[DFT (PBE)] LiMn2O4 (space group R3m): largest atomic moment = 3.46 μB, magnetisation = 0.33 T, lead of parallel spins over the best other order = -88 meV per magnetic atom
[DFT (r2SCAN)] rhombohedral Ca2Pd4Zn13 (space group R3m): volume = 15.8 Å³/atom
[DFT (r2SCAN)] Heusler Fe2CrSi: volume = 10.8 Å³/atom
[a learned potential, in random cells that it relaxed and DFT didn't] Mg4CoO5 (space group I4/m), pair: Co Mg: ordering energy by a learned potential, in cells that it relaxed and DFT didn't = 0.0 meV per atom
[DFT (r2SCAN)] hexagonal UNi2H6 (space group P6/mmm), NM calculation: energy of formation = -0.17 eV/atom
[r2SCAN+U+rVV10] trigonal Tl2CuVCl6 (space group P-3m1): energy of formation = -1.20 eV/atom
[PBEsol+U+V] double perovskite Ba2MnMoO6, element: Mn: mean U by linear response = 6.98 eV, mean V to the ligands by linear response = 1.20 eV, d share of the valence-band top by PBEsol+U+V = 29 %
[r2SCAN+rVV10] monoclinic K3OsN3 (space group C2/m): volume = 18.8 Å³/atom
[hybrid DFT (HSE06)] cubic Rb2KAlF6 (space group Fm-3m): net moment = 0.00 μB/atom
[DFT (PBE)] tetragonal V3Pd2H3 (space group I4/mmm): volume = 9.7 Å³/atom
[DFT (r2SCAN)] monoclinic Fe2NiIrPt (space group Cm): energy of formation = -0.13 eV/atom
[r2SCAN+U+rVV10] tetragonal Mn2FeCl6 (space group P42/mnm): largest atomic moment = 4.47 μB, magnetisation = 0.00 T, lead of parallel spins over the best other order = -36 meV per magnetic atom
[r2SCAN+U] orthorhombic CuMnF4 (space group Pmc21): computed band gap = 0.00 eV
[DFT (r2SCAN)] rhombohedral KCo4O8 (space group R3m) (remark: the magnetic order is undecided): largest atomic moment = 0.90 μB, magnetisation = 0.07 T, size of the spin polarisation at Fermi level = 100 %, lead of parallel spins over the best other order = -14 meV per magnetic atom
[DFT (r2SCAN)] rhombohedral Sr2Zn9Ga8 (space group R-3m): volume = 17.6 Å³/atom
[DFT (r2SCAN)] orthorhombic CeUNi2Al (space group Cmmm): energy of formation = -0.32 eV/atom
[DFT (r2SCAN)] tetragonal Ag2BaSiS4 (space group I-42m): computed band gap = 1.41 eV; vs experiment: band gap 2.32 eV (powder, diffuse reflectance)
[vdW-DF3-opt2] tetragonal SrGa2S4 (space group I-4): energy of formation = -1.18 eV/atom
[hybrid DFT (HSE06)] monoclinic HgPdO2 (space group C2/m): net moment = 0.00 μB/atom
[DFT (PBE)] K2VSe3 (space group Cmc21): computed least direct gap = 0.54 eV
[r2SCAN with spin-orbit coupling] YPtSb (space group F-43m): band gap with spin-orbit coupling in r2SCAN = 0.34 eV; vs experiment: band gap 0.16 eV (high-temperature resistivity)
[DFT (r2SCAN)] trigonal Lu2AsH3 (space group P-3m1): bulk modulus = 96 GPa
[DFT (PBEsol)] NaFeO3 (space group R-3): energy of formation = -1.40 eV/atom
[r2SCAN+rVV10] monoclinic LiLuBr2Cl2 (space group P2/c): volume = 25.8 Å³/atom